DFT results

LaAu2Ag2 in I4/mmm by optB88-vdW -> atomic volume 22.7 Å^3/atom
A15 Mo3Al in Pm-3n by DFT (PBEsol) -> electronic DOS in a window of about ±0.4 eV centered on the Fermi energy 0.430 states/eV per atom
monoclinic ordered ScNbFeSi<sub>0.5</sub>Ge<sub>1.5</sub> in Cm by r²SCAN+rVV10 -> ΔH<sub>f</sub> -0.52 eV/atom
monoclinic strontium peroxide in C2/c, (010) slab, 7.6 Å thick layer by DFT (PBEsol) -> electron affinity (EA) 1.36 eV
cubic Hf<sub>2</sub>Ru<sub>6</sub>C in Fm-3m by DFT (PBEsol) (remark: without LO-TO splitting) -> maximum zone-center phonon frequency (no LO-TO splitting) 583 1/cm
hexagonal Ti<sub>2</sub>Cu<sub>3</sub>Si in P6<sub>3</sub>/mmc, (10-10) slab, 4.2 Å thick layer by DFT (PBEsol) -> E<sub>vac</sub> − E<sub>F</sub> 4.12 eV
monoclinic Y<sub>5</sub>HfN<sub>6</sub> in C2/m, neutral Y vacancy (site 2 of 3), vs. pure elements, 36 atoms/cell by MACE-MPA-0 (machine-learned potential) -> formation energy E<sub>f</sub> 4.78 eV
cubic CrCu<sub>3</sub>Se<sub>4</sub> in P-43m, substitutional Ga on the Cr site, substitution level 1/4 by HISS -> cell spin magnetic moment 1.009 μ_B, maximum local spin moment 2.737 μ_B
tetragonal ordered Hf<sub>0.5</sub>Zr<sub>0.5</sub>Nb<sub>2</sub>Al<sub>4</sub> in P4/mmm by SevenNet-0 (machine-learned potential) -> ΔH<sub>f</sub> -0.39 eV/atom
monoclinic Ti<sub>3</sub>InN in C2/m by DFT (r2SCAN) -> a-axis length 9.873 Å, b lattice parameter 4.148 Å, c 8.098 Å, volumetric mass density 6.029 g cm⁻³, average nearest-neighbor distance 2.229 Å, cell angle beta (conventional cell) 115.2 deg; vs lab value: Ti3InN (cubic, Pm-3m): density 6.15 g/cm³ (X-ray density)
Y2SSeH2 in P-3m1, (11-20) surface, 3.8 Å film by DFT (r2SCAN) -> theoretical VBM–CBM gap 1.79 eV
orthorhombic La<sub>2</sub>STe<sub>2</sub> in Cmc2<sub>1</sub>, (100) slab, 9.0 Å thick layer by vdW-DF3-opt1 (remark: doubtful: it includes the strain energy of another functional's geometry) -> γ<sub>surf</sub> 0.74 J/m^2
trigonal Sn<sub>4</sub>PtS<sub>8</sub>Se<sub>2</sub> in P3m1, substitutional Sb on the Sn site (site 2 of 4), with 25% antimony by r²SCAN+D3(BJ) -> theoretical E<sub>gap</sub> (HOMO-LUMO) 0.000 eV
CaCu5-type YFe<sub>5</sub> by r²SCAN+rVV10 -> electronic DOS in a window of about ±0.4 eV centered on the Fermi energy 0.754 states/eV per atom, spin polarisation in the vicinity of the Fermi level -61.25 %, maximum local spin moment 2.781 μ_B
zinc-blende BePo in F-43m, (110) surface, 6.2 Å film by DFT (r2SCAN) -> ionization energy 5.13 eV
rhombohedral LiH<sub>3</sub>N<sub>3</sub>C<sub>3</sub>O<sub>3</sub>Cl in R3m by hybrid DFT (HSE06) -> a-axis length 7.714 Å, c 10.04 Å; vs lab value: a = 7.708, c = 9.448 Å (synchrotron powder X-ray diffraction)
low cristobalite (silica) by HISS -> theoretical VBM–CBM gap 8.56 eV; vs lab value: SiO2 (amorphous, fused silica): band gap 9.0 eV (298 K)
Ba2AgAuAs2 in P-6m2, (11-20) surface, 9.1 Å film by DFT (r2SCAN) -> electron affinity (EA) 2.82 eV
cubic HfIrCoAl in F-43m by DFT (PBEsol) -> Θ<sub>D</sub> (elastic) 345.1 K
cubic NaRaIrH<sub>6</sub> in F-43m by TASK -> theoretical largest energy gap near the Fermi level 4.543 eV, theoretical E<sub>gap</sub> (HOMO-LUMO) 4.543 eV
hexagonal Rh<sub>2</sub>Sn<sub>3</sub> in P6<sub>3</sub>/mmc by DFT (PBEsol) -> electronic DOS in a window of about ±0.2 eV centered on the Fermi energy 0.376 states/eV per atom
tetragonal HfNb<sub>2</sub>Si<sub>2</sub> in P4/mbm, (101) slab, 10.8 Å thick layer by hybrid DFT (HSE06) -> electronic DOS in a window of about ±0.2 eV centered on the Fermi energy 0.388 states/eV per atom
LaNb2Fe9 in C2/m by DFT (r2SCAN) -> electronic DOS in a window of about ±0.4 eV centered on the Fermi energy 0.779 states/eV per atom, spin polarisation in the vicinity of the Fermi level -9.16 %, maximum local spin moment 2.720 μ_B
trigonal Sr<sub>3</sub>HfFeRuO<sub>9</sub> in P3m1 by SCAN+rVV10 (remark: doubtful: it includes the strain energy of another functional's geometry) -> mixing energy relative to Sr<sub>3</sub>HfFe<sub>2</sub>O<sub>9</sub> and Sr<sub>3</sub>HfRu<sub>2</sub>O<sub>9</sub> in the P-3m1 structure 9.917 meV atom⁻¹
chalcopyrite silver aluminum telluride, substitutional Pb on the Ag site, substitution level 1/8 by DFT (LDA) (remark: doubtful: it includes the strain energy of another functional's geometry) -> substitutional energy 1.73 eV
trigonal ordered Ta<sub>0.5</sub>Nb<sub>0.5</sub>W<sub>2</sub> in P-3m1, substitutional Ti on the Ta site, substitution level 1/6 by r²SCAN+SOC -> electronic DOS in a window of about ±0.4 eV centered on the Fermi energy 0.524 states/eV per atom
orthorhombic Sc<sub>3</sub>BiTe<sub>2</sub> in Immm, (001) slab, 18.6 Å thick layer by r²SCAN+SOC -> electronic DOS in a window of about ±0.2 eV centered on the Fermi energy 0.765 states/eV per atom
rhombohedral ordered InSe<sub>0.125</sub>S<sub>0.875</sub> in R3m by r²SCAN+D3(BJ) -> atomic volume 26.9 Å^3/atom
Si4C in I41/amd, P substituting for Si (next to 2 C), 1 in 40 by r²SCAN+SOC (remark: doubtful: it includes the strain energy of another functional's geometry) -> substitutional energy 0.68 eV
B-tantalum pentoxide, substitutional Au on the Ta site, substitution level 1/12 by PET-OMAD-S+D3(BJ) (machine-learned potential) -> substitutional energy 11.39 eV
monoclinic Zr<sub>2</sub>RhNi<sub>6</sub> in C2/m by SevenNet-l3i5 (machine-learned potential) -> G<sub>H</sub> 60.30 GPa, isotropic Young's modulus in the Voigt–Reuss–Hill (VRH) scheme 162.0 GPa, Voigt-Reuss-Hill Poisson ratio ν<sub>VRH</sub> 0.344, longitudinal wave velocity of the polycrystalline aggregate 5.409 km/s, speed of sound (shear waves, polycrystal) 2.640 km/s, Θ<sub>D</sub> (elastic) 369.9 K
monoclinic ordered Ba<sub>0.75</sub>Sr<sub>0.25</sub> in C2/m by SCAN+rVV10 (remark: doubtful: it includes the strain energy of another functional's geometry) -> ΔH<sub>f</sub> 0.03 eV/atom